Computed values

* rhombohedral Sb₃AsTe₃ (R3m, No. 160): r2SCAN+rVV10 volume 30 Å³/atom
* tetragonal Ta₂ZrO₆ (P4₂/mnm, No. 136): r2SCAN formation energy -3.1 eV/atom
* Tl6VI8 (Fm-3m): r2SCAN+U+rVV10 net magnetic moment 0.0 μB/atom
* Rb2NaInF6 (Fm-3m): PBE0 volume 17 Å³/atom
* KNa5Bi2 (R-3m): r2SCAN+rVV10 density 4.17 g/cm³, energy above competing phases 7 meV/atom, cohesive energy 1.97 eV/atom
* cubic SnPdYK (F-43m, No. 216): HSE06 calculated band gap 0.7 eV
* EuZrF6 (Fm-3m): PBE density 3.34 g/cm³, energy above competing phases -38 meV/atom, cohesive energy 5.68 eV/atom
* CrVCl4 (C2/c), element: V: PBEsol+U+V (U and V by linear response) largest moment of an atom by PBEsol+U+V 3.48 μB
* orthorhombic Er₂Cs₃Sb₃ (Cmcm, No. 63): G0W0 with the Bethe-Salpeter equation (from r2SCAN) (remark: 4f levels left out) calculated optical gap by G0W0 and the Bethe-Salpeter equation 1.30 eV, energy of the lowest direct exciton by G0W0 and the Bethe-Salpeter equation 1.35 eV, calculated binding energy of the exciton that the optical gap counts 0.21 eV
* tetragonal MoSrN₂ (P4/nmm, No. 129): r2SCAN largest atomic moment 0.54 μB, magnetisation 0.00 T, size of the spin polarisation at Fermi level 0.0 %, lead of parallel spins over the best other order -8 meV per magnetic atom
* hexagonal Nb₃SnS₆ (P6₃22, No. 182): PBE net magnetic moment 0.0 μB/atom
* monoclinic NbTlOBr₄ (C2, No. 5): HSE06 calculated least direct gap 2.10 eV
* orthorhombic UPS (Imma, No. 74): r2SCAN volume 20 Å³/atom; vs experimental value: UPS (P4/nmm): volume 19.34 Å³/atom (diffraction)
* cubic NiCaK₂F₆ (Fm-3m, No. 225): HSE06 calculated band gap 6.7 eV
* orthorhombic Bi₂MnBa₂ (Ibam, No. 72): HSE06 calculated band gap 1.0 eV
* trigonal IrMn₂Hf₃ (P-3m1, No. 164): r2SCAN volume 18 Å³/atom